Calculated properties

crystal & symmetry & system & functional & remark & result & lab value \\
\hline
periclase (MgO) & - & - & PBEsol & - & a 4.210 Å; volumetric mass density 3.589 g cm⁻³; mean nearest-neighbour distance 2.105 Å; mean bond length at the Mg site for 6-fold coordination 2.105 Å & a = 4.213 Å (bulk), density 3.56 g/cm³ (periclase, synthetic) \\
CoAuGeSi & Pmn21 & (100) surface, 5.4 Å film & PBE & - & WF 4.5 eV & - \\
AsNb$_6$P$_5$ & No. 5 & zirconium dopant on a niobium site (Zr$_{Nb}$) (site 4 of 4), 1 in every 30 substituted & r2SCAN & - & calculated HOMO-LUMO energy gap ΔE$_{HL}$ 0.000 eV & - \\
Na7LiSe4 & P-43m & - & MACE-MPA-0 (machine-learned potential) & - & transverse acoustic velocity v$_T$ in polycrystalline form 2.459 km/s; elastic Debye temperature θ$_D$ 275.4 K & - \\
PdTe$_2$ & No. 205 & (001) facet, 9.8 Å thick film & PBE & - & calculated electronic band gap 0.0 eV & bulk PdTe2 (P-3m1): band gap 0 eV (a metal, no gap) \\
FeSi-type CrSi & - & (001) facet, 4.5 Å thick film & PBEsol & doubtful & surface energy 2.1 J m⁻² & - \\
GeNiPtSi & No. 31 & - & PBEsol & - & enthalpy of formation -0.5 eV atom⁻¹ & - \\
ReSTe & No. 216 & (001) facet, 5.1 Å thick film & PBE & - & surface energy 0.5 J m⁻² & - \\